DFT-PBEsol predicts that HgGa$_2$S$_4$ (space group Ama2) ((001) biaxial strain, ε = -1.2%) has a volume of 22.4 Å³ per atom. In the lab, unstrained HgGa2S4 (I-4) shows a volume of 22.21 Å³/atom (diffraction).
DFT-r2SCAN gives a free-standing 2D crystal of SnSeTe a work function of 5.34 eV.
DFT-r2SCAN gives MgAl2O4 spinel (space group Fd-3m) a mean electron effective mass of 0.39 electron masses.
DFT (LDA) predicts that Ti$_5$Al$_2$C$_3$ MAX phase has a density of states within about 0.2 eV of the Fermi level of 0.345 states/eV per atom.
r²SCAN+D3(BJ) gives Al$_3$PSb$_2$ (space group Imm2) (lattice parameters set to Ga$_3$PSb$_2$ values) a theoretical smallest direct gap of 1.077 eV.
HSE06@PBE gives AuGaCl$_4$ (space group C2/m) (under 3 GPa) a theoretical band gap of 3.23 eV.
DFT-r2SCAN gives Ge$_7$SeTe$_6$ (space group R3) ((0001) biaxial strain, ε = -3.6%) a strain normal to the (0001) plane of 6.795 %.
MACE-MPA-0 (machine-learned potential) predicts that CsCl-type MgSc has a bulk modulus of 50 GPa.
PBE+D4 predicts that AuInTe$_2$ (space group P$\bar{6}$m2) (under 0.5 GPa) has a density of states within about 0.4 eV of the Fermi level of 0.494 states/eV per atom.
RPBE gives Cs$_2$BrI (space group P4/mmm) a mean electron effective mass of 0.35 electron masses.
DFT-r2SCAN predicts that SiGe$_7$ (space group Amm2) has a formation energy of 0.11 eV per atom.
DFT-PBE predicts that TaTi$_4$C$_5$ (space group I4/mmm) ((100) biaxial strain, ε = +0.8%) has a volume of 10.5 Å³ per atom.
DFT-PBEsol gives Pb3Si3N8 (space group P-6) a formation energy of 0.06 eV per atom.
DFT-PBEsol predicts that YSc$_4$InN$_6$ (space group Cm) has a volume of 12.0 Å³ per atom.
rev-vdW-DF2 gives cristobalite-like GeSe$_2$ (space group I$\bar{4}$2d) a formation energy of -0.22 eV per atom. In the lab, GeSe2 (phase not stated) shows a formation enthalpy of -93.2 kJ/mol (single crystal, 298.15 K, mean of two discrepant calorimetric methods, uncertainty 12 kJ/mol, fluorine combustion).
MACE-MPA-0 (machine-learned potential) gives Sc$_5$CoSb$_3$ (space group P6$_3$/mcm) (remark: without LO-TO splitting) a highest zone-center phonon frequency of 216 cm⁻¹.
TPSS predicts that a sheet of BiSbSeTe2 (remark: doubtful) has an electron affinity of 4.46 eV.
GLLB-SC gives GaAlP$_2$ (space group P3m1) (+0.5% uniaxial deformation along [0001]) a mean electron effective mass of 0.30 electron masses.
DFT (LDA) predicts that cubic SrTiO$_3$ (space group Pm$\bar{3}$m) ((001) biaxial strain, ε = -1%) has a density of 5.367 g/cm³, a mean distance to the nearest neighbour of 2.076 Å, a shortest distance from O to its first shell of neighbours of 1.911 Å, a longest distance from O to its first shell of neighbours of 1.942 Å and a strain normal to the (001) plane of 0.595 %. Measurements on unstrained SrTiO3 (isometric, Pm-3m) find a density of 5.13 g/cm³ (single crystal).
DFT (LDA) predicts that klockmannite CuSe has a volume of 19.1 Å³ per atom. In the lab, it shows a volume of 19.31 Å³/atom (diffraction).
optB88-vdW predicts that Ge$_3$Si$_3$N$_8$ (space group P$\bar{6}$) ((0001) biaxial strain, ε = +1%) has a volume of 11.8 Å³ per atom.
DFT-PBE predicts that YVO$_3$ (space group P6$_3$/mmc) has a density of 4.914 g/cm³, a mean distance to the nearest neighbour of 2.049 Å, a lattice constant a of 3.458 Å, a lattice constant c of 12.26 Å and a mean distance from the V site to its 5 nearest neighbours of 1.996 Å.
DFT-PBE predicts that a free-standing 2D crystal of ZrSSe (biaxial in-plane strain ε = +0.5%) has a mean electron effective mass of 0.42 electron masses.
DFT-PBEsol predicts that Pb4Sn2Ta2O13 (space group Imm2) has a formation energy of -2.00 eV per atom.